First-principles data

orthorhombic TiSe [Pnma, orthorhombic] by DFT (r2SCAN) => lattice parameter along the a axis 6.466 Å, b-axis lattice constant 3.481 Å, c lattice constant 6.239 Å, theoretical density 6.000 g/cm3, mean distance to the closest neighbouring atom 2.535 Å, shortest Ti–neighbor distance in the first coordination shell 2.535 Å; vs experiment: a = 6.462, b = 3.494, c = 6.222 Å (diffraction, on the paper's own axes)
monoclinic AlWMo4 [C2/m, monoclinic], (001)-plane biaxial strain: -1% by HSEsol+SOC => calculated band-gap energy 0.00 eV
Zr2GePTe2 [P-4m2], on the lattice of Zr2GeAsTe2 by rev-vdW-DF2 => R at 589 nm 51.79 %, refractive index at 589 nm 4.098, optical extinction coefficient at a wavelength of 589 nm 2.831, refractive index at 193 nm 1.290, optical extinction coefficient at a wavelength of 193 nm 2.412
monoclinic Ba2Cs2STe2 [C2/m, monoclinic] by AK13 => mh* (harmonic average over directions) 1.056 m0
rhombohedral In2Zn3Se6 [R3, rhombohedral] by DFT (PBEsol) => formation enthalpy -0.58 eV per atom
tetragonal Ta3B2 [P4/mbm, tetragonal], (110)-plane biaxial strain: -4.5% by SG4 => V/N 11.7 Å3/atom
monoclinic SnCu2Pd2 [C2/m, monoclinic], (001)-plane biaxial strain: +1% by DFT (PBEsol) => R at 589 nm 56.38 %, refractive index at 589 nm 1.789, optical extinction coefficient at a wavelength of 589 nm 2.937, refractive index at 193 nm 1.573, optical extinction coefficient at a wavelength of 193 nm 1.801
tetragonal BiNi4Ag4 [I4/mmm, tetragonal] by hybrid DFT (HSE06) (remark: doubtful) => V/N 16.6 Å3/atom
orthorhombic Al2In2NP3 [Pmm2, orthorhombic] by PET-OMat-S (machine-learned potential) => V/N 20.4 Å3/atom
tetragonal WY2 [I4/mmm, tetragonal] by r2SCAN+SOC (remark: doubtful: it includes the strain energy of another functional's geometry) => formation enthalpy 0.55 eV per atom
orthorhombic Sn4AuAgLa2 [Amm2, orthorhombic] by PET-OMat-S (machine-learned potential) => lowest zone-centre optic mode frequency (negative when imaginary) 20.39 cm^-1
hexagonal InNi4Pt [P-6m2, hexagonal] by DFT (PBEsol) => lattice parameter along the a axis 4.196 Å, c lattice constant 5.048 Å, theoretical density 11.75 g/cm3, mean distance to the closest neighbouring atom 2.424 Å
trigonal TiMg2S4 [P-3m1, trigonal] by GLLB-SC => mh* (harmonic average over directions) 1.064 m0
orthorhombic PdAg2O2 [Immm, orthorhombic], (010)-plane biaxial strain: +1% by PET-MAD-S 1.6 (machine-learned potential) => V/N 13.9 Å3/atom; vs experiment: unstrained PdAg2O2 (Immm): volume 13.56 Å³/atom (diffraction)
triclinic C2H7ClN4O4Te [P-1, triclinic] by optPBE-vdW => calculated minimum direct band gap 2.236 eV
Zr2Ta2C3 [C2/m], +4.5% shear strain between [001] and [010] by DFT (PBEsol) => calculated band-gap energy 0.00 eV
tetragonal CuCoTi [P4/nmm, tetragonal] by vdW-DF-cx => magnetic moment per atom 0.13 Bohr magnetons per atom
rhombohedral Sn2Pd4MgSr [R-3m, rhombohedral] by optB88-vdW => DOS within ~0.2 eV of EF 0.444 states/eV per atom
rhombohedral Li5HF4 [R-3m, rhombohedral], (0001)-plane biaxial strain: +3% by DFT (PBEsol) => mh* (harmonic average over directions) 1.564 m0, strain energy Es 6.656 meV/atom, mean in-plane stress (negative in compression) 4.208 GPa
CoWSb2 [P63/mmc] by SOGGA11 => V/N 19.1 Å3/atom
V2B [I4/mcm], at 10 GPa by hybrid DFT (HSE06) => calculated band-gap energy 0.00 eV
monoclinic C [C2/m, monoclinic], uniaxial strain ε = +1% along [100] by MEAM (force field) (remark: doubtful: it relaxed to a cell whose proportions differ from the given one's by over 8%) => strain energy Es 0.466 meV/atom, applied uniaxial stress (σ > 0 for tension) 3.459 GPa
Ba3Sc2Cu2O5S2 [I4/mmm], -1% biaxial strain in the (110) plane by hybrid DFT (HSE06) => calculated minimum direct band gap 2.964 eV; vs experiment: unstrained Ba3Sc2Cu2O5S2 (I4/mmm): band gap 3.27 eV (powder, diffuse reflectance)
Cr2NiAu [P4/mmm] by WC => DOS within ~0.4 eV of EF 1.043 states/eV per atom, maximum atom-resolved spin moment 2.053 μB